First-principles data

Sn6SSe3Te2 (C2/m) was studied in r2SCAN+rVV10, where its volume per atom equals 27.9 Å^3/atom.

Within PET-OMat-S (machine-learned potential), Hf3W3Ga2 (R32) (+0.5% biaxial strain in the (0001) plane) is found to have a volume per atom of 17.8 Å^3/atom.

Cd4ZnO5 (I4/m) was studied in revPBE, where its volume per atom equals 13.3 Å^3/atom.

Al3PAs2 (I-4m2) was studied in GFN1-xTB (tight binding), where its volume per atom equals 21.5 Å^3/atom.

HfNbRu2O8 (C2/m) was studied in MACE-MPA-0 (machine-learned potential), where its volume per atom equals 11.8 Å^3/atom.

senarmontite (Sb2O3) was studied in rev-vdW-DF2, where its volume per atom equals 17.1 Å^3/atom. Experimentally, it has a volume of 17.17 Å³/atom (diffraction).

Within PET-OMAD-S (machine-learned potential), InGa3AlN5 (Cm) is found to have a volume per atom of 11.9 Å^3/atom.

PtRu2 (P-3m1) was studied in PBEsol, where its volume per atom equals 13.9 Å^3/atom.

Hg5Se2Te3 (R3m) (+1% biaxial strain in the (001) plane) was studied in SevenNet-l3i5 (machine-learned potential), where its volume per atom equals 35.0 Å^3/atom.

Within rigid-ion Morse (force field), Ba2ZrTiO6 (Pmm2) (at 6 GPa) (remark: doubtful) is found to have a volume per atom of 13.4 Å^3/atom.

Within MACE-MPA-0 (machine-learned potential), Li3Mn3SbO8 (C2/m) (+2.4% biaxial strain in the (001) plane) is found to have a volume per atom of 11.6 Å^3/atom.

Within MACE-MPA-0 (machine-learned potential), PdNiGe2 (Pmn2_1) (-0.5% uniaxial strain along [001]) is found to have a volume per atom of 15.1 Å^3/atom.

Within PBEsol, Ag2CoAl (P4/mmm) (at 2 GPa) is found to have a volume per atom of 14.1 Å^3/atom.

TaTiCo6 (P4/mmm) was studied in PET-OMat-S (machine-learned potential), where its volume per atom equals 11.7 Å^3/atom.

Within PBE, Rb2PbMgBr6 (P4/mmm) (at 1.5 GPa) is found to have a volume per atom of 35.2 Å^3/atom.

Cd2SrIrO6 (Fm-3m) was studied in PBEsol, where its volume per atom equals 14.7 Å^3/atom.